Simulation summary

PBE+D3(BJ) gives rock-salt ZnTe in Fm-3m, cubic a volume of 22.8 Å3/atom. As measured, ZnTe (F-43m) has a volume of 28.22 Å³/atom (diffraction).
SCAN gives monoclinic CuIn4AuSn4 in C2, monoclinic (+1.5% biaxial strain in (001), no Poisson relaxation) (remark: doubtful: the k-mesh, or the interpolation on it, may be too coarse) a N(E) within ~0.2 eV of E_F of 0.368 states/eV per atom.